First-principles data

triclinic NbWB2 (P-1, triclinic) by DFT-PBEsol (remark: doubtful: it relaxed to a cell whose proportions differ from the given one's by over 8%) → atomic volume 11 Å^3/atom
cubic krypton (Kr) (Im-3m, cubic), under 2 GPa by r2SCAN+D3(BJ) (remark: doubtful) → directionally averaged hole effective mass (harmonic mean) 1.369 m0
cubic Rb3VTe4 (I-43m, cubic) by DFT-HSE06 → formation energy -0.8 eV per atom
orthorhombic Ag2BiSbSe4 (Cmme, orthorhombic) by DFT-r2SCAN → formation energy -0.2 eV per atom
UIrSi2 (Immm) by DFT (LDA) → electronic DOS in a window of about ±0.4 eV centered on the Fermi energy 1.622 states/eV per atom, near-E_F spin polarization 56.22 %, maximum local spin moment 1.447 Bohr magnetons
RuNiGe2Si2 (R-3m) by SevenNet-l3i5 (machine-learned potential) → atomic volume 15 Å^3/atom
triclinic PdInF6 (P-1, triclinic) by DFT-PBEsol (remark: doubtful: the average over energy may be far from the value at the Fermi level itself, and can even change the other way) → electronic DOS in a window of about ±0.2 eV centered on the Fermi energy 0.592 states/eV per atom
KReBr6 (R-3), -3% biaxial strain in the (0001) plane by AM05 → total magnetic moment per atom 0.2 Bohr magnetons per atom
NaYSSe (R3m), +1.5% shear strain between [0001] and [1-100] by DFT-r2SCAN → optical transition energy (median) 6.248 eV, E(ε) − E(0) 0.430 meV per atom, shearing stress 0.399 GPa
orthorhombic Cd4OS3 (Pmn2_1, orthorhombic) by DFT-r2SCAN → directionally averaged hole effective mass (harmonic mean) 0.391 m0
wolframite indium orthotantalate (P2/c, monoclinic) by AM05 → atomic volume 12 Å^3/atom [experimental value: volume = 11.98 Å³/atom (diffraction)]
tetragonal CuMo8 (I4/mmm, tetragonal), +1.5% uniaxial strain parallel to [110] by EAM (force field) → E(ε) − E(0) 3.005 meV per atom, axial stress under uniaxial loading (tensile positive) 4.185 GPa
cubic LiHfRhGe (F-43m, cubic) by PBEsol+DMFT → maximum PM-phase persistent d-shell moment 0.026 Bohr magnetons, largest instantaneous d-shell magnetic moment 1.198 Bohr magnetons
rhombohedral Na2TaBiSe6 (R-3, rhombohedral) by PET-OMat-S (machine-learned potential) (remark: doubtful: it relaxed to a cell whose proportions differ from the given one's by over 8%) → atomic volume 27 Å^3/atom
triclinic scandium thiophosphate (ScPS4) (P-1, triclinic), biaxially strained by -1.5% in the (001) plane by r2SCAN+D3(BJ) → atomic volume 21 Å^3/atom
orthorhombic NiAg8In5 (Amm2, orthorhombic), ε_biax = -1.5% in the (001) plane, all other strains zero by DFT-r2SCAN → calculated VBM–CBM gap 0.0 eV
cubic gallium bismide (GaBi) (Pm-3m, cubic) by SCAN → electronic DOS in a window of about ±0.2 eV centered on the Fermi energy 0.515 states/eV per atom, mean magnitude of the group velocity on the Fermi surface 12.64 10⁵ m/s
orthorhombic nickel trialuminide (NiAl3) (Pmmm, orthorhombic) by DFT-r2SCAN → cell parameter a 2.765 Å, lattice parameter b 3.628 Å, unit-cell edge length c 5.482 Å, mass per unit volume 4.216 g/cc, ⟨d_NN⟩ 2.611 Å, d_min(Ni–first shell) 2.615 Å [experimental value: NiAl3 (ε, Pnma): density = 3.95 g/cm³]
rhombohedral B7As3Sb4 (R3, rhombohedral) by DFT (LDA) (remark: doubtful: the k-points may have missed a band edge, or a crossing of bands) → calculated minimum direct band gap 1.994 eV
monoclinic tetrafluorogermane (GeF4) (C2/c, monoclinic) by HSE06+D3(BJ) → calculated minimum direct band gap 8.386 eV
tetragonal MnIrPt6 (I4/mmm, tetragonal) by DFT (LDA) (remark: doubtful: it includes the strain energy of another functional's geometry) → formation energy -0.1 eV per atom
C5H5Br2N (Pca21) by r2SCAN+D3(BJ) → lowest ω_opt(Γ) (< 0 if imaginary) 19.79 cm-1
cubic monocalcium silicate perovskite (Pm-3m, cubic) by WC → directionally averaged hole effective mass (harmonic mean) 0.853 m0
L10 FePt (P4/mmm), +4.5% shear strain between [110] and [001] by MEAM (force field) → E(ε) − E(0) 9.037 meV per atom, shearing stress 4.841 GPa